Simulation summary

revPBE predicts that a 2D form of ZrHfS2Se2 (under an in-plane biaxial strain of +2%) has a calculated bandgap energy of 0.84 eV.

GGA-PBEsol predicts that Hg4ZnSe5 [R3m] (+2% uniaxial strain along [0001]) has a unit-cell parameter a of 4.242 angstrom, a c-axis lattice parameter of 53.60 angstrom, a calculated density of 7.532 g/cm3, a mean nearest-neighbour distance of 2.602 angstrom, a shortest Zn–neighbor distance in the first coordination shell of 2.455 angstrom and a d_max from Zn to its first coordination shell of 2.548 angstrom.

PET-OMat-S (machine-learned potential) predicts that Mo2Ba3O7 [I4/mmm, no. 139] has a C44 of 48.40 GPa.

HSE06@PBE gives Zr2SrPbO6 [Cm, no. 8] a calculated bandgap energy of 5.02 eV.

GGA-PBE predicts that a sheet of WSeTe (remark: doubtful) has a CBM depth below vacuum of 3.92 eV.

r²SCAN predicts that Al2Ga2InN5 [R3m, no. 160] (-2.4% (11-20) biaxial strain, out-of-plane dimension fixed) has a CBM effective mass of 0.24 m₀.

r²SCAN gives BaSr2O3 [P-3m1] (-3% uniaxial strain along [0001]) a strain energy of 6.394 meV atom⁻¹ and a σ_uniaxial (tensile > 0) of -3.447 GPa.

GGA-PBE gives Ga5AlAs6 [Cm] (+1% biaxial strain in the (001) plane, other dimensions held) a calculated smallest valence-to-conduction band gap at the same k-point of 0.186 eV.

GGA-PBEsol gives Hf2TiSe6 [P-3m1] (remark: doubtful) an electronic density of states near the Fermi level (within about 0.2 eV) of 0.161 states/eV per atom.

GGA-PBEsol gives WP [P-6m2] a bulk modulus of 259 GPa.

rev-vdW-DF2 predicts that WMoSe2Te2 [P-6m2] (-1.2% biaxial strain in the (0001) plane) has a strain along the (0001) plane normal of 0.591 %.

HSE06@PBE predicts that B1 NaI has a calculated bandgap energy of 4.46 eV. In experiments on it, the band gap is 5.9 eV (rock salt, mostly low-temperature values).

LDA predicts that GaInS2 [P63mc, no. 186] ((0001) biaxial strain, ε = -1.5%) has an orientationally averaged effective hole mass (harmonic average) of 0.330 m₀.

GFN1-xTB (tight binding) gives rutile TiO2 ((001) biaxial strain, ε = -0.5%) a wavenumber of the lowest-lying optical phonon at the Brillouin zone centre (negative if imaginary) of -176.7 cm^-1.

GGA-PBEsol gives Mg2Zn3S4Se [R3m] (+4.5% uniaxial strain along [11-20]) an orientationally averaged effective hole mass (harmonic average) of 0.611 m₀.

LDA predicts that Ge2Sc2Te5 [P-3m1, no. 164] has a calculated bandgap energy of 0.46 eV.

r²SCAN predicts that C15 Al2Sc [Fd-3m, no. 227] (at 10 GPa) has an electronic density of states near the Fermi level (within about 0.2 eV) of 0.542 states/eV per atom.

MACE-MPA-0 (machine-learned potential) gives Zn2CaAs2 [P-3m1, no. 164] a volume per atom of 21.6 Å3/atom. Experiment gives Zn2CaAs2 (P-3m1) a volume of 21.03 Å³/atom (diffraction).

LDA predicts that Li2LuCl5 [I4/m] (remark: doubtful) has an orientationally averaged effective hole mass (harmonic average) of 1.125 m₀.

GGA-PBEsol predicts that GaIn3P4 [R3m, no. 160] (-1.5% strain applied along the [0001] axis) has a unit-cell parameter a of 4.094 angstrom, a c-axis lattice parameter of 39.47 angstrom, a calculated density of 4.678 g/cm3, a mean nearest-neighbour distance of 2.464 angstrom, a shortest P–neighbor distance in the first coordination shell of 2.339 angstrom and a d_max from P to its first coordination shell of 2.532 angstrom.

GGA-PBEsol gives Pt4MgLi [P-6, no. 174] a volume per atom of 14.7 Å3/atom.

HSE06@PBE gives a sheet of Sb2Se2Te (remark: doubtful) an ionization energy of 5.25 eV.

PBE+D3(BJ) gives MnAg2SiO4 [P-3m1, no. 164] a net spin moment of 0.34 μ_B/atom.

GGA-PBEsol gives AlV [P-6m2, no. 187] a unit-cell parameter a of 2.732 angstrom, a c-axis lattice parameter of 4.375 angstrom, a calculated density of 4.577 g/cm3, a mean nearest-neighbour distance of 2.697 angstrom, a shortest Al–neighbor distance in the first coordination shell of 2.697 angstrom and a d_max from Al to its first coordination shell of 2.732 angstrom.